PbBi₂S₄ in Cmcm
functional: MS-B86bl
calculated Eg (direct): 1.238 eV

ordered In₀.₂₅Al₀.₇₅Sb₀.₅As₀.₅ in R3m, -2.25% equibiaxial strain in (0001)
functional: r²SCAN
remark: doubtful: the gap is so narrow that the bands may be crossed or inverted
calculated Eg (direct): 0.113 eV

PbMg₃SeTe₃ in Pmm2
functional: HSE
calculated Eg (direct): 2.485 eV

γ-nitrogen
functional: DSH
calculated Eg (direct): 14.73 eV
experiment: N2 (Pa-3): optical gap 8.5 eV (film, 6 K, VUV absorption)

Ba2SrIn2As4 in C2/m, +0.8% biaxial strain in the (001) plane
functional: HSE
calculated Eg (direct): 0.795 eV
energy difference ΔE with respect to the unstrained lattice: 0.941 meV atom⁻¹
average in-plane normal stress (+ tensile, − compressive): 0.664 GPa

In₇P₄As₃ in R3m, R3m ordering, 29% unlike pairs
functional: HSE
calculated Eg (direct): 0.870 eV

cubic hafnium oxide
functional: GGA-PBEsol
calculated Eg (direct): 3.747 eV
experiment: HfO2 (monoclinic, P21/c): smallest direct gap 5.61 eV (powder, 300 K, diffuse reflectance)

RbCaSbCl₆ in P312
functional: B3PW91
calculated Eg (direct): 4.878 eV

TiSi3O8 in P2/m
functional: GGA-PBEsol
calculated Eg (direct): 1.203 eV

PdNb₂O₆ in C2/m, in the unit cell of CuNb₂O₆
functional: GGA-PBEsol
remark: doubtful: the gap is so narrow that the bands may be crossed or inverted
calculated Eg (direct): 0.226 eV

K₂AgBr₇ in I4/mmm
functional: HSE
calculated Eg (direct): 1.278 eV
hole effective mass mh* harmonically averaged over directions: 0.508 mₑ

ordered PbZnS₀.₅Se₁.₅ in R3m, in the unit cell of Pb₂Cd₂SSe₃
functional: HSE
calculated Eg (direct): 1.784 eV

YAlGaN3 in Imm2, on the lattice of YScGaN3
functional: HSE
calculated Eg (direct): 2.012 eV

MgGeAs₂ (magnesium germanium arsenide) in I-42d, under 1 GPa pressure
functional: DD-PBE0
calculated Eg (direct): 1.285 eV

W3MoSe2Te6 in P3m1
functional: r2SCAN+rVV10
calculated Eg (direct): 0.367 eV

SrPbMo2O8 in I-4
functional: HSE
calculated Eg (direct): 4.736 eV

TiRuBr₆ in P-31m, +1% equibiaxial strain in (0001)
functional: HSE
calculated Eg (direct): 1.579 eV

SrCuInS₃ in Cmcm, -1% uniaxial strain parallel to [001]
functional: HSE
calculated Eg (direct): 1.603 eV

WGeO₄ in Pnna, -1% equibiaxial strain in (001)
functional: sX-LDA
calculated Eg (direct): 1.454 eV

alpha-As2Te3 in C2/m, +4.5% shear strain between [001] and [010]
functional: M06-2X
calculated Eg (direct): 2.467 eV
experiment: unstrained As2Te3 (monoclinic, C2/m): band gap 1.0 eV (0 K)

Cu3N in Pm-3m, +1.6% biaxial strain in the (110) plane, other dimensions held
functional: GGA-PBEsol
remark: doubtful: the gap is so narrow that the bands may be crossed or inverted
calculated Eg (direct): 0.609 eV
experiment: Cu3N (Pm-3m): smallest direct gap 2.21 eV (film, deposited in pure N2 at 3.5 Pa, Tauc plot)

Li₂Ba₇Cd₂P₁₂O₄₀ in P-1
functional: RS-DDH
calculated Eg (direct): 7.524 eV

r-BN in R3m, +3% shear strain between [1-100] and [11-20]
functional: GFN1-xTB (tight binding)
calculated Eg (direct): 4.035 eV
experiment: BN (hexagonal (layered), P63/mmc): smallest direct gap 6.42 eV (film, 300 K, photocurrent excitation spectroscopy)

GaYN2 in P-3m1
functional: r²SCAN
calculated Eg (direct): 2.538 eV

K₂BaTa₂O₇ in I4/mmm
functional: DFT-LDA
calculated Eg (direct): 2.397 eV

BaBi₂HfO₆ in R3, shear strain of +2.25% between the [0001] and [1-100] directions
functional: mBEEF
calculated Eg (direct): 3.483 eV

Tl₂Ti₂O₇ in C2/m
functional: HSE
calculated Eg (direct): 3.315 eV

Hf3ZrNi4Ga2Sb2 in C2, +2.4% uniaxial strain along [001]
functional: r²SCAN
calculated Eg (direct): 0.500 eV

Be₃CdHg₃S₇ in R3m, -1% uniaxial strain parallel to [0001]
functional: HSE
calculated Eg (direct): 1.310 eV

C4H8I4Sn in P-421c, +0.5% biaxial strain in the (110) plane
functional: HSE06+D3
calculated Eg (direct): 4.239 eV

ordered Si₀.₅Sn₀.₅ in I-4
functional: GGA-PBEsol
calculated Eg (direct): 0.764 eV

Ag₂TiS₃ in Cc
functional: HSE
calculated Eg (direct): 2.083 eV